PbMg<sub>3</sub>S<sub>4</sub> (space group Pm-3m) was studied in DFT-PBEsol, where its density of states within about 0.4 eV of the Fermi level equals 0.032 states/eV per atom, its shear modulus (Hill average) equals 43.02 GPa, its Young's modulus (Hill average) equals 107.2 GPa, its highest zone-centre vibration of the computed cell equals 259.3 cm⁻¹, its energy of mixing from PbS and MgS in the Fm-3m structure equals 147.0 meV/atom and its Poisson's ratio (Hill average) equals 0.245.
Within DFT-PBEsol, Li (space group Fm-3m) is found to have a density of states within about 0.2 eV of the Fermi level of 0.497 states/eV per atom, a mean Fermi velocity of 7.949 10⁵ m/s, a Drude plasma energy (mean over directions) of 6.649 eV and a resistivity times mean free path, ρλ (mean over directions) of 9.364 10⁻¹⁶ Ω m². In the lab, Li (Im-3m) shows a plasma energy of 6.4 eV (by fitting optical data).
FeB-type TiSi (space group Pnma) was studied in PET-OMAD-S (machine-learned potential), where its bulk modulus equals 145 GPa.
Within rev-vdW-DF2, BN (space group P-6m2) (-3% biaxial strain in the (0001) plane) is found to have a volume of 8.4 Å³/atom. As measured, unstrained BN (F-43m) has a volume of 5.91 Å³/atom (diffraction).
Within DFT-PBEsol, GaIn<sub>2</sub>N<sub>3</sub> (space group P-3m1) (ε<sub>biax</sub> = +1% in the (0001) plane) is found to have a shear modulus (Hill average) of 82.88 GPa, a Young's modulus (Hill average) of 215.5 GPa, an elastic constant C11 of 293.9 GPa, an elastic constant C12 of 148.7 GPa and an elastic constant C13 of 90.12 GPa.
Within DFT-PBEsol, ZnCa<sub>2</sub>N<sub>2</sub> (space group I4/mmm) is found to have a formation energy of -0.81 eV/atom. In experiments on ZnCa2N2 (I4/mmm), the formation enthalpy is -378.9 kJ/mol, or -0.7854 eV/atom (powder, high-temperature oxide melt drop solution calorimetry).
GaB<sub>2</sub>N<sub>2</sub>P (space group P3m1) was studied in DFT-PBEsol, where its volume equals 9.7 Å³/atom.
Cu<sub>2</sub>BaS<sub>2</sub> (space group I4/mmm) (ε<sub>biax</sub> = +3% in the (001) plane) was studied in DFT-PBEsol, where its strain normal to the (001) plane equals -2.507 %.
VTa<sub>2</sub>NbC<sub>4</sub> (space group P4/mmm) (with the lattice vectors of HfTa<sub>2</sub>VC<sub>4</sub>) was studied in DFT-PBE, where its density of states within about 0.2 eV of the Fermi level equals 0.477 states/eV per atom.
PtRuW<sub>2</sub> (space group Pmm2) was studied in DFT-PBEsol, where its Poisson's ratio (Hill average) equals 0.282, its longitudinal speed of sound in a polycrystal equals 5.436 km/s, its transverse speed of sound in a polycrystal equals 2.995 km/s and its elastic Debye temperature equals 405.1 K.
SnK<sub>2</sub>F<sub>6</sub> (space group Fm-3m) was studied in DFT-PBEsol, where its bulk modulus equals 17 GPa.
Within vdW-DF-C09, BiCsSe<sub>2</sub> (space group R-3m) (remark: doubtful) is found to have a hole mass (harmonic mean over directions) of 0.618 m_e.